DFT results

Compound	Symmetry	Functional	Remark	Mean atomic volume [A^3/atom]	measured
Pt₂La₂Si₃Ge	#38	PBEsol	-	19.5	-
Heusler TiCo2Sn	Fm-3m	PET-OMat-S (machine-learned potential)	-	14.1	volume = 13.96 Å³/atom (diffraction)
ZnMg₅Cd₂Te₈	#38	PET-OMat-S (machine-learned potential)	-	34.3	-
Hf5MoSi4	P4/m	mBEEF	-	16.8	-
Pd2SiGe5P4	P1	HSE06	-	18.3	-
Ti8MnWCo2	C2/m	PBEsol	-	14.3	-
ScRh3	Pm-3m	PET-OMat-S (machine-learned potential)	-	15.1	volume = 14.83 Å³/atom (diffraction)
GaAlSbAs	P1	SevenNet-l3i5 (machine-learned potential)	-	26.9	-
Ba4Mg4Bi2SbAsH4	Pm	r2SCAN	-	25.6	-
GaZn₂Hf₂	#65	r2SCAN	-	17.0	-
Mo₂PbCaO₈	#82	HSE06	-	14.2	-
CsKPt2O4	Amm2	PBEsol	-	22.6	-
AgHgSI	P212121	r2SCAN	-	30.1	AgHgSI (Pmma): volume = 29.06 Å³/atom (diffraction)
Li₃Y₂La	#123	PET-OMat-S (machine-learned potential)	-	27.0	-
Pd₃Co₂Fe	#8	EAM (force field)	doubtful	13.2	-
Cu₂Pd₃AgTa₂	#139	N12	-	14.9	-
Cs₂TeI₄	#139	r²SCAN+D3(BJ)-ATM	-	52.0	-
Ac₂SrS₂H₄	#139	HSE06	-	19.0	-
ZnTi	#123	r²SCAN+rVV10	-	15.0	-
RbHS	P21/m	r²SCAN+D3(BJ)	-	25.7	-
La2HfZrPt2	Ibam	PET-MAD-S 1.6 (machine-learned potential)	-	25.5	-
Ir₅V₃	#38	PET-OMat-S (machine-learned potential)	-	14.0	-
InSb2O4Br	P4/mmm	optB88-vdW	-	16.6	-
WTa₅	#123	PBEsol	-	17.3	-
CaAgGe2	Pnma	PBEsol	-	20.7	-
HgSnS₂	#2	MACE-MPA-0 (machine-learned potential)	-	25.6	-
Ga₅Ge	#65	r2SCAN	-	18.2	-
Bi₂AuPt	#166	PET-OMAD-S (machine-learned potential)	doubtful: it relaxed to a cell whose proportions differ from the given one's by over 8%	23.9	-
Ni₄Co₄PtFe₇Pd₄	#107	EAM (force field)	-	12.1	-
InCu₃Ba	#107	r2SCAN	-	21.4	-
Li4Al3GaSe8	I-4m2	PBEsol	-	22.7	-
NbNi2	Cmcm	PBEsol	-	12.8	-